With PET-MAD-S 1.6 (machine-learned potential), we obtain for F6 Ge1 In1 Li1 (P312) a C44 of 9.36 GPa, an isotropic Poisson ratio (VRH) of 0.333, a longitudinal acoustic velocity (polycrystalline average) of 3.504 km/s, a shear sound speed (polycrystalline) of 1.752 km/s and an elastic Debye temperature θD of 236.4 K.

Calculations on B1 Ga2 In1 Sb4 (Pm) (+3% biaxial strain parallel to (001)) with DFT-PBEsol yield a frequency of the lowest Γ-point optical mode (negative values denote imaginary frequencies) of 35.93 cm-1.

With hybrid DFT (HSE06), we obtain for Al5P3Sb2 (R3m) a theoretical band gap of 1.0 eV.

Calculations on Nb2FePtSn2 (I-42d) with AK13 yield a directionally averaged hole effective mass (harmonic mean) of 1.161 mₑ.

With DFT-PBEsol, we obtain for intermetallic VMo2 (Cmcm) a longitudinal acoustic velocity (polycrystalline average) of 6.562 km/s, a shear sound speed (polycrystalline) of 3.404 km/s and an elastic Debye temperature θD of 465.1 K.

With DSH, we obtain for FrAu2CuSe2 (C2/m) (+2% uniaxial strain along [010], other dimensions held) a theoretical lowest direct bandgap of 3.465 eV.

With DFT (r2SCAN), we obtain for potassium thallium indium chloride (K2Tl3InCl6) (C2) a V/N of 32 Å³/atom.

With DFT (LDA), we obtain for intermetallic YHg2 (P6/mmm) a V/N of 22 Å³/atom. When it is measured, the volume is 23.23 Å³/atom (diffraction).

With SOGGA, we obtain for tetragonal YC2 (I4/mmm) (under biaxial strain of +2% in the (001) plane, other dimensions fixed) a frequency of the lowest Γ-point optical mode (negative values denote imaginary frequencies) of 313.1 cm-1.

With r2SCAN+SOC, we obtain for tantalum aluminum fluoride (TaAlF6) (Fm-3m) (remark: doubtful) a CBM effective mass of 4.00 mₑ.

With DFT-PBEsol, we obtain for Hf2CSe (R-3m) a density of states within about 0.2 eV of the Fermi energy of 0.309 states/eV per atom, a ⟨vF⟩ of 3.661 10⁵ m/s, a VRH shear modulus G of 101.7 GPa, a VRH-averaged elastic modulus E of 253.5 GPa, a C11 of 304.4 GPa and a C12 of 91.58 GPa.

Calculations on francium potassium fluoride (FrK2F3) (P-3m1) (-1.2% uniaxial deformation along [0001]) with SG4 yield a frequency of the lowest Γ-point optical mode (negative values denote imaginary frequencies) of 49.56 cm-1, an orientationally averaged electronic relative permittivity εr,∞ of 2.253, an orientationally averaged refractive index in the long-wavelength limit of 1.501 and an optical anisotropy Δn (ne − no) of -0.036.

Calculations on Cd1 Se3 Te1 Zn3 (Cm) with MN12-SX yield a theoretical lowest direct bandgap of 1.239 eV.

Calculations on intermetallic ScPt2Zn (P4/mmm) with DFT-PBEsol yield a compression modulus of 172 GPa.

Calculations on BaSrAuAs (F-43m) with DFT (r2SCAN) yield a compression modulus of 43 GPa.

Calculations on lead oxide (PbO2) (C2/m) (at p = 12 GPa) with N12 yield a theoretical band gap of 0.0 eV. In experiments on PbO2 (β, P42/mnm) at ambient pressure, the optical gap is 1.7 eV.

With DFT-PBEsol, we obtain for Cd2 Mg2 S1 Te5 Zn2 (C2) a theoretical lowest direct bandgap of 1.090 eV.

Calculations on intermetallic MnRu3Ga2 (P-3m1) with WC yield a total magnetic moment per atom of 0.4 μB per atom.

Calculations on Ag1 Al3 Cu2 Sc1 Zr2 (Amm2) with AM05 yield a density of states within about 0.2 eV of the Fermi energy of 0.537 states/eV per atom.

Calculations on Ag2 Be1 Ge1 S4 (I-42m) (constrained to the BeAg2SnS4 lattice) with DFT (r2SCAN) yield a frequency of the lowest Γ-point optical mode (negative values denote imaginary frequencies) of 47.54 cm-1.

Calculations on rubidium copper iodide (Rb3CuI2) (Immm) (+1.5% biaxial strain parallel to (001)) with DFT (LDA) yield a theoretical band gap of 2.3 eV.

Calculations on As2 B4 P1 Sb1 (Pmm2) (+0.5% biaxial strain parallel to (100)) with hybrid DFT (HSE06) yield a theoretical band gap of 1.3 eV.

Calculations on ordered Cd0.25Hg0.75Te (I-42m) (shear strain of +2.25% between the [001] and [110] directions) with Stillinger-Weber (force field) yield a strain energy of 1.013 meV atom⁻¹ and a shear stress of 0.427 GPa.

With DFT (r2SCAN), we obtain for intermetallic MoRh (P4/mmm) a compression modulus of 290 GPa.

Calculations on At2 Cd1 (R-3m) (at p = 1.5 GPa) with rVV10 (remark: without LO-TO splitting) yield an ω_max(Γ) of 120 cm-1.

With DFT (LDA), we obtain for HfZr3N (Pm-3m) (remark: doubtful: it includes the strain energy of another functional's geometry) a ΔEf of -0.9 eV atom⁻¹.

With HSEsol, we obtain for BaPd2Si (R-3m) a V/N of 22 Å³/atom.

With DFT (LDA), we obtain for vanadium aluminum boride (VAlB) (Cmcm) a V/N of 11 Å³/atom.

With EAM (force field), we obtain for TaTiMo3 (I4mm) a VRH shear modulus G of 92.78 GPa, a VRH-averaged elastic modulus E of 242.6 GPa, a C11 of 322.3 GPa, a C12 of 158.3 GPa, a C13 of 154.7 GPa and a C33 of 306.7 GPa.

With DFT-PBEsol, we obtain for C1 Sb1 Zr2 (P6_3/mmc) a ΔEf of -0.9 eV atom⁻¹.

Calculations on C7 Si4 Ti3 (R3m) (under biaxial strain of +2% in the (10-10) plane, other dimensions fixed) with DFT-PBEsol (remark: doubtful) yield an orientationally averaged electronic relative permittivity εr,∞ of 12.85 and an orientationally averaged refractive index in the long-wavelength limit of 3.584.

Calculations on lithium zinc bromide (Li2ZnBr4) (P-42m) with r2SCAN+D3(BJ) yield an orientationally averaged electronic relative permittivity εr,∞ of 3.006, an orientationally averaged refractive index in the long-wavelength limit of 1.734 and an optical anisotropy Δn (ne − no) of 0.002.